DFT results

We ran HSE on the calcium manganese beryllium phosphide CaMnBeP₂ (P2₁/m, monoclinic) and found that its calculated smallest direct gap is 1.19 eV.
We ran r²SCAN on AuCu₂CoReGe (P2₁/m, monoclinic) and found that its heat of formation is 0.10 eV per atom.
When In2WN4 (R-3) is calculated with r²SCAN, the calculated density is 6.66 g cm⁻³ and the cohesive energy of the solid is 4.76 eV per atom.
When ReN2 (P4/mbm) is calculated with HSE, the calculated electronic band gap is 0.00 eV.
When MnSb2O6 (P321) is measured, the band gap is 1.78 eV (nanostructure, photoacoustic spectroscopy). We ran HSE on MnSb2O6 (P-31m) and found that its calculated smallest direct gap is 2.91 eV.
When TaF₄ (tantalum(IV) fluoride) (I4/mmm, tetragonal) is calculated with the learned potential PET-MAD, at its own relaxed structure and not DFT's, the MLIP-relaxed volume is 13.02 Å³ per atom, the formation energy from a machine learning potential at its own optimized geometries is -3.142 eV per atom and the energy relative to competing phases from a machine-learning potential at its own optimized geometries is 196 meV/atom.
When the bismuth iridium oxide BiIrO₃ (P2₁/m, monoclinic) is calculated with r2SCAN+rVV10, the heat of formation is -0.94 eV per atom.
We ran r²SCAN on Mn2Co12P7 (R-3) and found that its K_0 is 218 GPa.